First-principles data

cubic Al₁₆Rh₇Zr₆ (Fm-3m) | r²SCAN | computed band gap 0.00 eV
monoclinic Al₂Zn₂S₅ (P2₁) | HSE | computed band gap 4.31 eV
cubic BaKP (F-43m) | HSE | computed band gap 1.76 eV
CuGa3As2Te2 (P-4m2) | HSE | computed band gap 0.93 eV
alpha-cadmium chromate | HSE | computed band gap 3.54 eV
thortveitite-type indium disilicate | HSE | computed band gap 4.75 eV
Cs3AuPb4 (Pmmn) | HSE | computed band gap 0.87 eV
tetragonal GaHf₂Sb₃ (P-4m2) | HSE06 with spin-orbit coupling | computed band gap 0.00 eV
monoclinic BaSF (C2/m) | HSE | computed band gap 3.65 eV; vs experiment: band gap = 2.7 eV (optical reflectance)
orthorhombic strontium magnesium fluoride (SrMgF₄) (Cmc2₁) | an optimally tuned hybrid with spin-orbit coupling | computed band gap 12.47 eV
Zr3TiO8 (I-42m) | DD-r²SCANH with spin-orbit coupling | computed band gap 5.64 eV
NbVF6 (R-3) | r²SCAN+rVV10 | computed band gap 0.29 eV
orthorhombic Dy₂SrO₄ (Pnma) | r²SCAN (remark: 4f levels left out) | computed band gap 4.25 eV
SrZnAsF (P4/nmm) | HSE | computed band gap 1.51 eV
monoclinic RuAsTe (P2₁/c) | G0W0 with spin-orbit coupling | computed band gap 1.32 eV
monoclinic Ba₂SiSe₃S (P2₁/m) | HSE | computed band gap 3.35 eV
trigonal Nb₄Sr₅O₁₅ (P-3c1) | GW (G0W0 from r²SCAN) | computed band gap 4.86 eV; vs experiment: band gap = 4.04 eV (powder, diffuse reflectance onset)
monoclinic Tl₃S₂ (Pm) | GW (G0W0 from r²SCAN) | computed band gap 0.65 eV
Cu3Ga3Te4Se2 (C2) | HSE | computed band gap 1.31 eV
Na4SnO4 (P-1) | HSE | computed band gap 3.77 eV
rhombohedral VAgI₃ (R-3) | HSE | computed band gap 3.37 eV
monoclinic LaSi₅ (C2/m) | r²SCAN | computed band gap 0.00 eV; vs experiment: band gap = 0 eV (a metal, no gap)
monoclinic ZnAg₂SiO₄ (Pc) | r²SCAN+rVV10 | computed band gap 1.01 eV
LiSrAsO4 (P61) | HSE | computed band gap 6.08 eV